cubic chromium(IV) oxide (Fm-3m, No. 225), at the lattice parameters of WO2 by DFT-PBEsol => net magnetic moment 0.7 μB per atom [experiment: unstrained CrO2 (P42/mnm): saturation moment per atom 0.69 μB (0 K)]
cubic TiNiCo4 (F-43m, No. 216) by DFT (LDA) => net magnetic moment 0.8 μB per atom
Sr3Fe2PbO9 (P-3m1) by DFT (LDA) => net magnetic moment 0.4 μB per atom
MgRuAl (Pmmm) by SCAN => net magnetic moment 0.1 μB per atom
TiAl3-type VPt3 by DFT-PBEsol => net magnetic moment 0.1 μB per atom [experiment: saturation moment per atom 0.025 μB (4.2 K, high-field magnetization to 150 kOe)]
rhombohedral ZnCrF6 (R-3, No. 148), under uniaxial strain of -2.4% in the [0001] direction by PBEsol+U => net magnetic moment 0.2 μB per atom
rhombohedral vanadium(IV) sulfide (R-3m, No. 166), (0001) biaxial strain, ε = +0.8% by DFT (LDA) => net magnetic moment 0.0 μB per atom
tetragonal SrCo2As2 (I4/mmm, No. 139) by SCAN => net magnetic moment 0.3 μB per atom